crystal	symmetry	system	method	remark	result	expt.
Bi4 Ge1 Se8 Sn1	Cm, #8	-	PET-MAD-S 1.6+D3(BJ) (machine-learned potential)	without LO-TO splitting	highest-frequency Γ mode without LO–TO splitting 206 cm^-1	-
Co1 Ga1 Zr1 (10$\bar{1}$0) surface	P$\bar{6}$2m, #189	19.8 Å film	r2SCAN	-	⟨d$_{NN}$⟩ 2.516 Å; geometric slab thickness excluding atomic radii 18.19 Å; separation of the closest pair of atoms 2.385 Å	-
Br1 H1 K2 S1	P2$_1$/m, #11	Ba atom occupying a K lattice site (Ba$_{\mathrm{K}}$) (7-fold site), 1 in 12	HSE06	-	calculated largest eigenvalue gap in the neighborhood of the Fermi level 4.391 eV; calculated occupied-unoccupied gap 0.000 eV	-
Al1 Co3 Si5 (110) surface	C2/c, #15	9.7 Å film	r2SCAN	-	near-Fermi-level density of states (DOS, window half-width ≈ 0.2 eV) 0.542 states/eV per atom	-
ScSe	P63/mmc	neutral Se vacancy, 36-atom cell, Sc-rich	LDA	doubtful: it includes the strain energy of another functional's geometry	defect formation enthalpy ΔH$_f$ 1.26 eV	-
2H-NbS2	P63/mmc	W substituting for Nb, 1 in 8	LDA	doubtful: the cells may differ in a second way, such as a distortion that only some of them made, so their differences needn't come from the stated change	near-Fermi-level density of states (DOS, window half-width ≈ 0.4 eV) 0.635 states/eV per atom	-
C1 N2 Nb1 Ti2 (110) surface	I4mm, #107	8.6 Å film	r2SCAN	-	E$_{vac}$ − E$_F$ 3.02 eV	-
Al8 Au1 (110) surface	I4/mmm, #139	12.0 Å film	GAM	-	surface energy σ 1.89 J/m²	-
Mn8 Nb3 Si1	P3m1, #156	-	PBEsol+DMFT	-	largest lasting magnetic moment of any d shell in the paramagnetic regime 0.985 μB; largest unscreened (instantaneous) d-shell local moment 2.279 μB	-
Pt1 Rh3 (0001) surface	P6$_3$/mmc, #194	8.8 Å film	WC	doubtful: it includes the strain energy of another functional's geometry	surface energy σ 2.13 J/m²	-
Fe1 Pt2 W1	P4/mmm, #123	-	EAM (force field)	-	Hill shear modulus 50.02 GPa; Young's modulus E in the Hill approximation 138.3 GPa; elastic stiffness constant C$_{11}$ 312.3 GPa; elastic stiffness constant C$_{12}$ 111.5 GPa; elastic stiffness constant C$_{13}$ 175.9 GPa; elastic stiffness constant C$_{33}$ 224.6 GPa	-
ReFeP	-	(010) film, about 8 Å thick, with Cr for the outermost Fe	PBEsol	-	E$_{vac}$ − E$_F$ 4.54 eV	-
Cd1 Cu2 Yb5	Fmmm, #69	Lu atom occupying an Yb lattice site (Lu$_{\mathrm{Yb}}$) (3-fold site), 1 in 20	r2SCAN	doubtful: it includes the strain energy of another functional's geometry	ΔE$_{sub}$ 0.31 eV	-
Sc4O5	I4/m	(001) surface, 8.6 Å film	MACE-MPA-0 (machine-learned potential)	-	surface energy σ 0.53 J/m²	-
In2Ga4PAs5	Cm	neutral As vacancy (site 3 of 5), 36-atom cell	r²SCAN+D3(BJ)-ATM	doubtful	net spin magnetization integrated over the cell 0.333 μB; largest on-site spin moment 0.041 μB	-
Ag2 Al1 In1 Sc4	R$\bar{3}$m, #166	neutral antisite Ag on the Sc sublattice (Ag$_{\mathrm{Sc}}$) (next to 4 Ag, 3 Al, 1 In and 6 Sc), 32-atom cell, from the pure elements	r2SCAN	-	defect formation enthalpy ΔH$_f$ 1.00 eV	-
Cl2 H4 Mn1 O2	C2/m, #12	-	r²SCAN+D3(BJ)	not the ground state	mean atomic volume 12.5 Å3/atom	volume 13.22 Å³/atom (diffraction)
Cd3Zn2S2Te3	Imm2	(100) surface, 4.3 Å film	LDA	-	ionization potential 5.29 eV	-
Bi1 Cr1 S3	P$\bar{1}$, #2	-	HSE06	-	calculated largest eigenvalue gap in the neighborhood of the Fermi level 1.101 eV; calculated occupied-unoccupied gap 1.101 eV; largest on-site spin moment 3.110 μB	-
Al6 Ir3 Rh1	P3m1, #156	neutral missing Al atom (v$_{\mathrm{Al}}$) (site 5 of 6), 30-atom cell, from the pure elements	OFR2	-	defect formation enthalpy ΔH$_f$ 3.15 eV	-
cubic BP (110) surface	-	19.2 Å film	LDA	doubtful: it includes the strain energy of another functional's geometry	surface energy σ 2.35 J/m²	-
Hf4 S1 Se6 Te1	Cm, #8	ultrathin sheet, 1 layer	optB88-vdW	doubtful: it includes the strain energy of another functional's geometry	formation energy -1.32 eV atom⁻¹	-
Ge6 Ta1 Ti2 (001) surface	C222, #21	20.2 Å film	r2SCAN	-	E$_{vac}$ − E$_F$ 4.14 eV	-
ordered Sn$_{0.4}$Si$_{0.2}$Ge$_{0.4}$ (010) surface	C2/m, #12	3.8 Å film	PBEsol	doubtful	near-Fermi-level density of states (DOS, window half-width ≈ 0.2 eV) 0.574 states/eV per atom	-